First-principles data

* SrMg7P in I4mm, wavelength: 532, thickness: 10: PBEsol, from the optical spectrum ωp,intra 4.37 eV
* trigonal LiAsTe2 in P3m1, trigonal: r2SCAN meta-GGA mean atomic volume 28.2 Å3/atom
* tetragonal RaBeBr4 in I41/a, tetragonal: r²SCAN+rVV10 E_form -1.79 eV/atom
* LaPt2Si in Cmcm: r2SCAN meta-GGA magnetic moment 0.00 μ_B/atom
* orthorhombic LuWN3 in Pna21, orthorhombic: r²SCAN+rVV10 density 11.51 g/cm3, E_hull (compound itself excluded from the hull) -55 meV/atom, cohesive energy per atom 6.71 eV/atom
* rhombohedral Ra2AcTaO6 in R3, rhombohedral: DD-r²SCANH with spin-orbit coupling minimum direct energy gap less the fundamental gap with the dielectric-dependent hybrid DD-r²SCANH 0.39 eV
* Li2PO2N in Cmc21: r²SCAN+rVV10 density 2.67 g/cm3, E_hull (compound itself excluded from the hull) -6 meV/atom, cohesive energy per atom 4.97 eV/atom
* Ti2InN MAX phase: linear response in PBEsol electron-phonon interaction constant λ 0.40
* cubic Th2HgTe in Fm-3m, cubic: r²SCAN+rVV10 E_form -0.61 eV/atom
* tetragonal CsCuMgTe2 in I-4m2, tetragonal: r²SCAN+rVV10 E_form -0.90 eV/atom
* rhombohedral Y2PPo in R-3m, rhombohedral: r²SCAN+rVV10 calculated bandgap 0.00 eV
* 3R-AgRhO2: DD-r²SCANH with spin-orbit coupling calculated bandgap 1.73 eV; vs observed: band gap 1.7 eV (powder, diffuse reflectance)
* Ba2HgO3 in Immm: r²SCAN+rVV10 mean atomic volume 18.9 Å3/atom
* hexagonal CaNi2Al3 in P6/mmm, hexagonal: r²SCAN+rVV10 density 4.13 g/cm3, E_hull (compound itself excluded from the hull) 82 meV/atom, cohesive energy per atom 4.34 eV/atom, DOS at EF 0.63 per eV per atom
* monoclinic CaMnZnP2 in P21/m, monoclinic: r2SCAN meta-GGA density 3.84 g/cm3, E_hull (compound itself excluded from the hull) 0 meV/atom, cohesive energy per atom 3.63 eV/atom
* triclinic TmAg2AsS4 in P1, triclinic: r²SCAN+rVV10 density 5.92 g/cm3, E_hull (compound itself excluded from the hull) 22 meV/atom